Computed values

## Rb2HfZr3O9 (space group R3m), compare: mixture
GGA-PBEsol results
volume calculated with the PBEsol functional: 15.26 Å^3/atom
formation energy calculated with the PBEsol functional: -3.094 eV atom⁻¹

## demicheleite-(Cl) (BiSCl) (space group Pnma), compare: mixture
GGA-PBEsol results
volume calculated with the PBEsol functional: 25.48 Å^3/atom
formation energy calculated with the PBEsol functional: -0.703 eV atom⁻¹
observed: volume = 25.79 Å³/atom (diffraction), formation enthalpy = -207.5 kJ/mol (powder, 298 K, decomposition pressure measurements)

## NaLi5(CO3)3 (space group P1), compare: mixture
GGA-PBEsol results
volume calculated with the PBEsol functional: 9.75 Å^3/atom
formation energy calculated with the PBEsol functional: -1.911 eV atom⁻¹

## Lu7Cr5O18 (space group P2_1/c), compare: mixture
GGA-PBEsol results
volume calculated with the PBEsol functional: 10.80 Å^3/atom
formation energy calculated with the PBEsol functional: -2.923 eV atom⁻¹
largest atomic magnetic moment calculated with the PBEsol functional: 2.23 μB